Calculations on Co₃Sc₂Si₅ [Ibam] with r²SCAN yield a V/N of 13.6 Å³ per atom.
Calculations on AsBrHg₃S₄ [P6₃mc] with r²SCAN yield a net magnetic moment μ of 0.00 μB per atom.
With r²SCAN+rVV10, we obtain for Si2N2H3Cl13 [P1] a V/N of 23.4 Å³ per atom.
With r²SCAN+rVV10, we obtain for FeRu₂Si [Fm-3m] a V/N of 12.6 Å³ per atom.
With r²SCAN+rVV10, we obtain for BiTeCl [P4/nmm] a V/N of 27.1 Å³ per atom.
Calculations on Ag₂S₂SeTe [Cc] with HSEsol yield a computed minimum direct band gap of 1.82 eV, a computed SOC-corrected band gap of 1.77 eV, a ρ of 5.73 g cm⁻³ and a decomposition energy (negative if stable) of 3 meV/atom.
With r²SCAN+rVV10, we obtain for Bi₂O₃ [Iba2] a modulus of rigidity (G) of 28 GPa and a Young's modulus of 67 GPa. Experiment gives Bi2O3 (β (tetragonal)) a Young's modulus of 90 GPa (490 nm film on fused quartz, (021) oriented, nanoindentation).
With r²SCAN+rVV10, we obtain for Ba₃Bi₂Ca₃FTl [Amm2] a V/N of 34.7 Å³ per atom.
With r²SCAN, we obtain for Ra5Bi2O9Cl2 [R-3m] a net magnetic moment μ of 0.00 μB per atom.
With PBE, we obtain for HfCo3B2 [Cmmm] (no spin) a V/N of 10.2 Å³ per atom. In the lab, HfCo3B2 (P6/mmm) shows a volume of 10.27 Å³/atom (diffraction).
With PBE0, we obtain for TlLu(CO3)2 [P21/m] a V/N of 15.2 Å³ per atom.
Calculations on Cu₃LaRh₂ [P6/mmm] with r²SCAN yield a V/N of 16.0 Å³ per atom.
With r²SCAN, we obtain for LiNiCo3O8 [R-3m] a ΔEf of -1.23 eV per atom.
With r²SCAN, we obtain for Hg4SO4 [P1] a net magnetic moment μ of 0.00 μB per atom.
Calculations on La₃NiO₆ [P2/m] with r²SCAN+U yield a ρ of 6.37 g cm⁻³ and a decomposition energy (negative if stable) of 64 meV/atom.
With r²SCAN+rVV10, we obtain for As₂BaTh [R-3m] a ΔEf of -1.59 eV per atom.
With PBE, we obtain for BaInKP₂ [Cmc2₁] a ΔEf of -0.64 eV per atom.
With r²SCAN+U, we obtain for FeHfO₃ [Cc] a ΔEf of -2.88 eV per atom.
Calculations on F₆PTl [Fm-3m] with r²SCAN yield a net magnetic moment μ of 0.00 μB per atom.
With PBE, we obtain for vacancy-ordered double perovskite Cs₂HfI₆ a V/N of 48.1 Å³ per atom. As measured, it has a volume of 43.46 Å³/atom (diffraction).
With r²SCAN, we obtain for Gd₂Pd₃Pt₃ [Im-3m] a V/N of 17.5 Å³ per atom.
With r²SCAN, we obtain for F₄FeNa [Cmc2₁] a net magnetic moment μ of 0.00 μB per atom.
With PBEsol+U+V (U and V by linear response), we obtain for Fe₂Li₃O₈P₃ [Pm] (element: Fe) a largest magnetic moment on any atom calculated with PBEsol+U+V of 3.29 Bohr magnetons.
With HSE06, we obtain for LiS₃Ta [Cmcm] a computed minimum direct band gap of 0.73 eV.
Calculations on BaGeOSTe [P2₁2₁2₁] with HSE06+D3 yield a net magnetic moment μ of 0.00 μB per atom.
Calculations on Mn₂NiSi₆ [Cmmm] with r²SCAN yield a net magnetic moment μ of 0.00 μB per atom.
Calculations on GdPbRh₄ [F-43m] with r²SCAN yield a site magnetic moment (max.) of 7.06 Bohr magnetons, a magnetization of 0.76 T, a magnitude of the spin polarisation of the Fermi-level density of states of 13 % and an energy change from FM to the most stable non-FM ordering of 1 meV per magnetic atom.
With r²SCAN+rVV10, we obtain for Br₂FGaMgO [P-1] a ρ of 4.28 g cm⁻³ and an E_coh of 3.92 eV per atom.
Calculations on CLuMoS [P6₃mc] with PBE yield a net magnetic moment μ of 0.00 μB per atom.
With r²SCAN, we obtain for Ag₂I₆Te [C2] a ΔEf of -0.20 eV per atom.
Calculations on Zr4Ir4Sn3 [P-43m] with r²SCAN yield a ρ of 9.86 g cm⁻³, a decomposition energy (negative if stable) of 293 meV/atom, an E_coh of 6.11 eV per atom and a DOS(EF) of 1.32 per eV per atom.
Calculations on Br₆K₂LiRh [P-3m1] with HSE06 yield a computed minimum direct band gap of 2.90 eV.